Computed values

According to revPBE, Cd₂P₃I(001) surface [No. 15] (film 3.7 angstroms in thickness) has an IP of 4.66 eV.
At the DFT-PBEsol level, a neutral missing W atom in hexagonal WO₃ [No. 191] (24 atoms/cell) shows an average outward displacement of the defect's nearest neighbors of -0.209 angstrom and a maximum atomic displacement in the host lattice of 0.668 angstrom.
At the PBE+D3(BJ) level, substitutional F on the O site (next to 3 W) in WVO₄ [No. 187] (1 in every 16 substituted) (remark: doubtful) shows a N(E) within ~0.4 eV of EF of 0.429 states/eV per atom and a spin polarization around the Fermi energy of -14.80 %.
According to DFT-PBE, TaW(010) surface [No. 65] (film 4.6 angstroms in thickness) has a γ_surf of 2.73 J/m².
According to PET-OMat-S (machine-learned potential), the (110) surface of Nb2VCN2 [I4/mmm] (8.6 Å film) has a γ_surf of 1.06 J/m².
According to HSE06@PBE, rocksalt PbTe(001) surface [No. 225] (film 6.4 angstroms in thickness) has an EA of 3.09 eV. Experiment gives PbTe (Fm-3m) an electron affinity of 4.6 eV.
At the PBE+D3(BJ) level, an atomically thin sheet of SnCuO₂ [No. 99] (1L) shows a vacuum work function of 5.09 eV.
According to DFT-PBE, ZrIn₃N₄ [No. 221] (remark: doubtful) has a N(E) within ~0.4 eV of EF of 0.259 states/eV per atom.
At the PBE+D3(BJ) level, an atomically thin sheet of CrSiTe₃ [No. 148] (1L) shows a calculated E_gap of 0.38 eV. In the lab, bulk CrSiTe3 (layered rhombohedral R-3) shows a band gap of 0.4 eV (single crystal, 300 K, UV-visible absorption).
According to MACE-MPA-0 (machine-learned potential), LaCuOSe [No. 129] has a volume per atom of 18.4 Å3/atom. Experimentally, it has a volume of 18.19 Å³/atom (diffraction).
At the DFT-PBEsol level, zincblende GaAs(110) surface (film 22.4 angstroms in thickness) shows an IP of 4.91 eV. As measured, it has an ionisation energy of 5.48 eV (single crystal, (110) face, 1x1 surface).
At the DFT (LDA) level, MgBe₂As₂(112̄0) surface [No. 164] (film 7.5 angstroms in thickness) (remark: doubtful: it includes the strain energy of another functional's geometry) shows a γ_surf of 0.88 J/m².
According to DFT-PBE, substitutional Zn on the Al site in CaAl₂Si₂ [No. 164] (1 in every 12 substituted) has an energy of substitution of 0.38 eV.
At the DFT (r2SCAN) level, rocksalt CdO(110) surface (film 6.6 angstroms in thickness) shows a vacuum work function of 5.06 eV.
At the DFT (r2SCAN) level, rhombohedral Cr₂S₃ shows a calculated maximum bandgap in the neighbourhood of the Fermi energy of 0.707 eV and a calculated energy gap between occupied and unoccupied states of 0.707 eV. Experiment gives it a band gap of 0.98 eV (powder, UV-Vis absorption).
At the DFT (r2SCAN) level, an atomically thin sheet of Al₂Ga₂TeSeS₂ shows a mean 2D Young's modulus of 74.59 N/m and an enthalpy of mixing from the two-dimensional end members Ga₄TeSeS₂ and Al₄TeSeS₂ of the same structure type of -27.95 meV per atom.
According to DFT-PBE, Ru₂Br₃I₃ [No. 38] has a N(E) within ~0.4 eV of EF of 0.657 states/eV per atom.
At the PBE+D4 level, a neutral In-on-S antisite (site 1 of 2) in In4TeSeS2 [P3m1] (32-atom cell) (remark: doubtful) shows a total spin magnetic moment of the cell of 0.385 Bohr magnetons and a largest local magnetic moment (spin contribution) of 0.049 Bohr magnetons.
At the DFT-PBE level, the (001) surface of ZrTa2C3 [Immm] (4.8 Å film) shows a N(E) within ~0.2 eV of EF of 0.686 states/eV per atom.
According to DFT (r2SCAN), a neutral Ir antisite on the W site in WIrO₄ [No. 109] (24-atom cell, μi = μi(pure element)) has a ΔEf of 2.55 eV.
At the DFT-PBE level, substitutional N on the O site in LaOH [No. 129] (1 in every 8 substituted) shows an energy of substitution of 5.52 eV.
At the PBEsol+U level, TaVO₅(010) surface [No. 11] (film 9.3 angstroms in thickness) shows an EA of 4.84 eV.
According to DFT-PBEsol, ThRh₂Si₂(100) surface [No. 139] (film 6.1 angstroms in thickness) has a N(E) within ~0.2 eV of EF of 0.826 states/eV per atom.
According to DFT (r2SCAN), IrSbTe(100) surface [No. 29] (film 12.8 angstroms in thickness) (remark: doubtful: it includes the strain energy of another functional's geometry) has a γ_surf of 1.10 J/m².
At the DFT-PBE level, a neutral Si vacancy in Ge3Si3N8 [R3] (28-atom cell) (remark: doubtful) shows a largest local magnetic moment (spin contribution) of 0.264 Bohr magnetons.
According to PBEsol+D3, a neutral Ga vacancy in InGaN2 [P3m1] (36-atom cell) (remark: doubtful: the moment doesn't fit the electron count, so bands are partly filled on this k-mesh) has a total spin magnetic moment of the cell of 2.825 Bohr magnetons and a largest local magnetic moment (spin contribution) of 0.236 Bohr magnetons.
At the SCAN level, a neutral missing H atom in a sheet of LiOH (24 atoms/cell) shows a total spin magnetic moment of the cell of 1 Bohr magnetons and a largest local magnetic moment (spin contribution) of 0.732 Bohr magnetons.
At the DFT-PBE level, substitutional Nb on the Ti site in TiTaMo₄ [No. 38] (1 in every 6 substituted) shows a N(E) within ~0.4 eV of EF of 0.684 states/eV per atom.
According to optB88-vdW, a sheet of ZrSnS2Se2 [Pm] (1 layer) (remark: doubtful: it includes the strain energy of another functional's geometry) has an E_form of -0.91 eV atom⁻¹.
According to rev-vdW-DF2, MoSeTe [No. 186] has a unit-cell parameter a of 3.419 angstrom and a c of 13.51 angstrom.
According to PW91, Tl₂Ga₂Te₃Se [No. 42] (remark: doubtful: it includes the strain energy of another functional's geometry) has an enthalpy of mixing ΔH_mix from the I4/mcm end members TlGaTe₂ and TlGaSe₂ of 6.603 meV per atom.
According to DFT-PBE, alpha-quartz SiO₂(0001) surface (film 7.3 angstroms in thickness) has an IP of 8.23 eV. In experiments on SiO2 (amorphous), the ionisation energy is 9.4 eV.